compound	symmetry	case	theory	remark	result	expt.
tetragonal Bi2 Fe1(101) slab	I4/mcm, tetragonal	4.4 Å thin film	GGA-PBEsol	doubtful: the result may have an error that comes from the set-up or the analysis	largest local spin magnetic moment μ_spin 2.493 Bohr magnetons	-
Rb2CrH5	P4/mmm	-	TM	not the ground state	largest local spin magnetic moment μ_spin 2.895 Bohr magnetons	-
trigonal Ba1 Co1 O8 V2(10-10) slab	P-3, trigonal	13.4 Å thin film	HISS	-	largest local spin magnetic moment μ_spin 1.124 Bohr magnetons	-
rhombohedral praseodymium orthoaluminate (PrAlO3)	R-3c, rhombohedral	(11-20) surface plane, 5.3 Å thin film	GGA-PBEsol	-	largest local spin magnetic moment μ_spin 1.886 Bohr magnetons	-
orthorhombic Ba1 Er2 Ni1 O5	Immm, orthorhombic	-	r²SCAN	-	largest local spin magnetic moment μ_spin 2.956 Bohr magnetons	ordered moment 7.9 μB (for Er, 4 K, neutron powder diffraction)
cubic caesium hexachlororuthenate(IV) (Cs2RuCl6)	Fm-3m, cubic	-	GGA-PBEsol	-	largest local spin magnetic moment μ_spin 1.305 Bohr magnetons	-
Np2Rh2In	P4/mbm	(100) surface, 3.7 Å film	HISS	doubtful: differences from other cells or methods may come from unequal k-meshes, smearings or other settings	largest local spin magnetic moment μ_spin 3.664 Bohr magnetons	-
hexagonal Cu1 Lu1 O2	P63/mmc, hexagonal	Ti_Lu defect, 1 out of 8	r2SCAN+D3(BJ)-ATM	doubtful: the run may have ended in a false, metastable or unconverged electronic or spin state	largest local spin magnetic moment μ_spin 0.782 Bohr magnetons	-
trigonal As1 I6 Mn1 Tl1(11-20) slab	P312, trigonal	3.7 Å thin film	r²SCAN	-	largest local spin magnetic moment μ_spin 4.390 Bohr magnetons	-
cubic Cl6 Hg1 Mn1 Rb2(100) slab	Fm-3m, cubic	7.2 Å thin film	GGA-PBEsol	not the ground state	largest local spin magnetic moment μ_spin 2.842 Bohr magnetons	-
tetragonal Ba1 Fe1 Mn1 P2	I-4m2, tetragonal	-	HSE	doubtful	largest local spin magnetic moment μ_spin 3.466 Bohr magnetons	-
HoSI	Pmmn	sheet, 1 layer	optPBE-vdW	-	largest local spin magnetic moment μ_spin 3.724 Bohr magnetons	-
FeAlF6	P-31c	-	r2SCAN+rVV10	-	largest local spin magnetic moment μ_spin 4.209 Bohr magnetons	-
rhombohedral F6 Ir1 Li1	R-3, rhombohedral	-	PBEsol+SOC	-	largest local spin magnetic moment μ_spin 0.715 Bohr magnetons; maximum magnitude of the site-projected orbital moment 0.270 Bohr magnetons	-
tetragonal Br5 Cs2 F1 Re1(100) slab	I4mm, tetragonal	14.9 Å thin film	HISS	not the ground state	largest local spin magnetic moment μ_spin 1.725 Bohr magnetons	-
monoclinic Ac2 Mn1 O6 Zn1	C2/m, monoclinic	-	r2SCAN+rVV10	-	largest local spin magnetic moment μ_spin 2.629 Bohr magnetons	-
PrAsO4	I41/a	-	r²SCAN	-	largest local spin magnetic moment μ_spin 1.929 Bohr magnetons	-
LiRaFeF6	P312	-	mBEEF	-	largest local spin magnetic moment μ_spin 4.274 Bohr magnetons	-
Nb6Mn3O11	P-3m1	-	r2SCAN-L	not the ground state	largest local spin magnetic moment μ_spin 4.463 Bohr magnetons	-
hexagonal potassium chromite (KCrO2)	P63/mmc, hexagonal	-	HSE	not the ground state	largest local spin magnetic moment μ_spin 2.664 Bohr magnetons	-
orthorhombic Al5 As8 B1 Ga2	Fmm2, orthorhombic	neutral V_As defect (site 2 of 4), supercell of 32 atoms	r2SCAN+rVV10	-	largest local spin magnetic moment μ_spin 0.138 Bohr magnetons	-
monoclinic Fe1 Sb1 Te1(001) slab	P21/c, monoclinic	5.9 Å thin film	PBEsol+SOC	-	largest local spin magnetic moment μ_spin 1.985 Bohr magnetons; maximum magnitude of the site-projected orbital moment 0.087 Bohr magnetons	-
SrSiV2O8	P-3	neutral O vacancy (3-fold site), 36-atom cell	r2SCAN0	doubtful: the result may have an error that comes from the set-up or the analysis	largest local spin magnetic moment μ_spin 0.765 Bohr magnetons	-
U3O8	Cmmm	(100) surface, 6.9 Å film	HSE12	-	largest local spin magnetic moment μ_spin 0.844 Bohr magnetons	-
trigonal manganese(II) fluorosulfate (MnS2O6F2)	P-3, trigonal	ultrathin sheet, thickness 1 layer	mTASK	-	largest local spin magnetic moment μ_spin 4.732 Bohr magnetons	-
trigonal cobalt(II) antimonate (CoSb2O6)	P-31m, trigonal	(10-11) surface plane, 9.4 Å thin film	HSE	not the ground state	largest local spin magnetic moment μ_spin 2.770 Bohr magnetons	-
Na5PuO6	C2/m	neutral Pu-on-Na antisite (site 2 of 3), 36-atom cell	GGA-PBEsol	doubtful	largest local spin magnetic moment μ_spin 3.161 Bohr magnetons	-
LaBSiO5 stillwellite	P31, trigonal	neutral Cu_i defect, supercell of 24 atoms	HISS	doubtful: the result may have an error that comes from the set-up or the analysis	largest local spin magnetic moment μ_spin 0.089 Bohr magnetons	-
rhombohedral Ba3 Fe1 O4	R-3c, rhombohedral	-	AM05+U	-	largest local spin magnetic moment μ_spin 3.664 Bohr magnetons	-
orthorhombic Co1 O4 U1	Imma, orthorhombic	Cr_Co defect, 1 out of 4	GGA-PBEsol	doubtful	largest local spin magnetic moment μ_spin 2.582 Bohr magnetons	-
B2 ScCo(110) slab	-	13.0 Å thin film	GGA-PBEsol	-	largest local spin magnetic moment μ_spin 0.079 Bohr magnetons	-
hexagonal Ta1 Te8 V3	P-6m2, hexagonal	-	HISS	doubtful: the cells may be in different spin or electronic states, so their differences needn't come from the stated change	largest local spin magnetic moment μ_spin 1.617 Bohr magnetons	-